[SevenNet-l3i5 (machine-learned potential)] tetragonal Ca2TiVO6 (P4/mmm): C44 = 77.75 GPa, isotropic Poisson ratio (VRH) = 0.319, polycrystalline P-wave velocity = 8.221 km/s, transverse sound velocity vt of the polycrystalline aggregate = 4.240 km/s, Debye temperature (elastic) = 624.7 K
[PBE] tetragonal ordered K0.5Na0.5TaO3 (P4/mmm), +2.4% biaxial strain in the (110) plane: lattice strain Δd/d0 of the (110) planes = -1.611 %
[r²SCAN] BC8 carbon, -1.2% biaxial strain in the (110) plane: hole eff. mass (directional harmonic avg.) = 0.459 m₀, strain-induced change in total energy = 6.156 meV atom⁻¹, average in-plane stress (tensile positive) = -14.60 GPa [experiment: unstrained C (diamond, Fd-3m): hole mass 0.75 m_e (298 K)]
[PBE+D3(BJ)] trigonal selenium (Se) (P3121), -2% biaxial strain in the (0001) plane: a-axis lattice constant = 3.978 angstrom, c-axis lattice parameter = 5.195 angstrom, ρ_calc = 5.525 g/cm3, mean NN distance = 2.455 angstrom, d_min(Se–first shell) = 2.455 angstrom, distance from selenium to the furthest atom in its first coordination sphere = 2.455 angstrom [experiment: unstrained Se (grey hexagonal, P3121): a = 4.366, c = 4.959 Å; unstrained Se (metallic, P3121): density 4.79 g/cm³ (298 K)]
[revPBE] cubic Hf3WC4 (Pm-3m): N(E) within ~0.2 eV of EF = 0.291 states/eV per atom
[PBEsol] alpha-sodium manganese dioxide: mean bond length between the Mn site and its 6 nearest neighbours = 2.087 angstrom
[HSE06@PBE] monoclinic ordered GeS0.25Se0.75 (Cc): calculated bandgap = 1.43 eV [experiment: GeS0.25Se0.75 (alloy, Pnma): band gap 1.27 eV (nanostructure, diffuse reflectance)]
[PBEsol] orthorhombic GeSi2 (Imm2) (remark: without LO-TO splitting): ω_max(Γ) = 478 cm^-1